HSE06 gives Pb15Zr16O45(TeO3) (space group C2) an average volume per atom of 14.5 A^3/atom.

r2SCAN predicts that the gallium aluminum oxide GaAlO<sub>3</sub> (space group Pna2<sub>1</sub>) has an average volume per atom of 8.8 A^3/atom.

r2SCAN predicts that Ruddlesden-Popper distrontium titanate (space group I4/mmm) has an average volume per atom of 13.6 A^3/atom. In the lab, it shows a volume of 13.58 Å³/atom (diffraction).

r2SCAN+rVV10 predicts that silver tetrachlorogallate (space group P-42c) has an average volume per atom of 27.6 A^3/atom.

r2SCAN gives the indium tungsten oxide In<sub>2</sub>WO<sub>6</sub> (space group P321) an average volume per atom of 12.3 A^3/atom.

r2SCAN gives the K-Y-Au compound KYAu<sub>4</sub> (space group P6/mmm) an average volume per atom of 25.7 A^3/atom.

r2SCAN predicts that tungstia (space group P2/c) has an average volume per atom of 21.5 A^3/atom. Experimentally, WO3 (P21/c) has a volume of 13.24 Å³/atom (diffraction).

r2SCANh predicts that copper(I) orthovanadate (space group I-42m) has an average volume per atom of 11.5 A^3/atom.